- Nb4SiCN2 in C2/m, No. 12, +3% biaxial strain in the (001) plane: SevenNet-0 (machine-learned potential) cell volume per atom 13.7 Å^3/atom
- rock-salt lanthanum monoarsenide in Fm-3m, No. 225: PBE cell volume per atom 29.7 Å^3/atom [experiment: volume = 29.09 Å³/atom (diffraction)]
- BAl2AsSb2 in P3m1, No. 156: MS2 cell volume per atom 23.4 Å^3/atom
- intermetallic LiAgPtSn in F-43m, No. 216: LDA cell volume per atom 15.8 Å^3/atom
- BaCrSb2 in I4/mmm, -1.2% uniaxial strain along [100]: MACE-MPA-0 (machine-learned potential) cell volume per atom 30.9 Å^3/atom
- intermetallic Ti4NiCu3Al4 in Pm, No. 6, -0.75% biaxial strain in the (001) plane: PET-OMat-S (machine-learned potential) cell volume per atom 14.4 Å^3/atom
- rock-salt germanium(II) sulfide, at 2.5 GPa: MS2 cell volume per atom 18.8 Å^3/atom [experiment: GeS (Pnma) at ambient pressure: volume = 20.48 Å³/atom (diffraction)]
- face-centered cubic palladium: PBE cell volume per atom 15.5 Å^3/atom [experiment: volume = 14.71 Å³/atom (diffraction)]
- intermetallic Ru2TaSn in Fm-3m, No. 225: MACE-MPA-0 (machine-learned potential) cell volume per atom 15.7 Å^3/atom
- cubic lead(II) zirconate in Pm-3m, No. 221: PBEsol cell volume per atom 14.2 Å^3/atom [experiment: PbZrO3 (Pbam): volume = 14.27 Å³/atom (100 K, diffraction)]
- cubic Laves phase lanthanum dialuminide: PET-MAD-S 1.6 (machine-learned potential) cell volume per atom 22.6 Å^3/atom
- CuPt-ordered Ga2PAs in R3m, No. 160: PBEsol cell volume per atom 21.3 Å^3/atom
- sphalerite zinc monoselenide: MS2 cell volume per atom 22.6 Å^3/atom [experiment: volume = 22.55 Å³/atom (diffraction)]
- LaPb2NbO6 (lanthanum lead niobium oxide) in P4/mmm, No. 123: PBEsol cell volume per atom 16.0 Å^3/atom
- fcc elemental tin: PBEsol cell volume per atom 26.6 Å^3/atom [experiment: Sn (I41/amd): volume = 27.06 Å³/atom (298 K, diffraction)]
- intermetallic PbSn in R-3m, No. 166, started as CuPt type: r²SCAN cell volume per atom 29.4 Å^3/atom
- Pb4C3Ge in P3m1, No. 156: rev-vdW-DF2 cell volume per atom 21.9 Å^3/atom
- Al2Zr2O7 in C2/m, at 12 GPa: PBEsol cell volume per atom 11.2 Å^3/atom
- CoPt2NiSi4 (cobalt platinum nickel silicide) in Pm, No. 6: PBE cell volume per atom 13.7 Å^3/atom
- intermetallic PtAg3 in Pm-3m, No. 221: PBE cell volume per atom 17.2 Å^3/atom
- IrSr2O2S2 in I4/mmm, No. 139: MACE-MPA-0 (machine-learned potential) cell volume per atom 18.5 Å^3/atom
- HfZrN2 (hafnium zirconium nitride) in P4/mmm, No. 123: LAK cell volume per atom 12.1 Å^3/atom
- Ga4TeSeS2 in P3m1, No. 156, +0.8% biaxial strain in the (0001) plane: LDA cell volume per atom 24.0 Å^3/atom
- InAl2BN4 in Cm: PET-MAD-S 1.6+D3(BJ) (machine-learned potential) cell volume per atom 10.1 Å^3/atom